Calculated properties

Compound	Space group	Case	Method	Result	observed
Nb3V3S8	Pm, monoclinic	-	DFT-PBEsol	lattice parameter a 9.260 Å; length of lattice vector b 3.275 Å; cell parameter along the c axis 9.279 Å; mass density 4.681 g/cm3; mean nearest-neighbour distance 2.379 Å; β angle of the conventional unit cell 119.8 degrees	-
alpha-sodium metaaluminate	-	-	revPBE	theoretical bandgap energy 4.89 eV	-
W3Ta4	R-3m	-	optB88-vdW	heat of formation 0.30 eV/atom	-
CoNiSn2	Pmma	-	DFT (LDA)	density of electronic states g(E) within roughly 0.2 eV on either side of the Fermi level 0.748 states/eV per atom; degree of spin polarisation around EF -31.22 %; maximum local spin moment 0.666 Bohr magnetons	-
BiOBr	Pnma	+1.5% biaxial strain in the (001) plane	PET-OMat-S (machine-learned potential)	volume 23.7 Å³/atom	unstrained BiOBr (P4/nmm): volume = 20.64 Å³/atom (diffraction)
ordered Sn0.25Si0.75	P-4m2, tetragonal	-	PBE0	theoretical lowest direct bandgap 1.841 eV	-
ScIn2BN4	C2/m	-	MACE-MPA-0 (machine-learned potential)	volume 11.2 Å³/atom	-
PdAgCu2	P4/mmm, tetragonal	-	DFT-PBEsol	mass density 10.51 g/cm3; mean nearest-neighbour distance 2.628 Å; lattice parameter a 3.934 Å; cell parameter along the c axis 3.485 Å; average distance from the Pd site to its 12 nearest neighbors 2.679 Å	-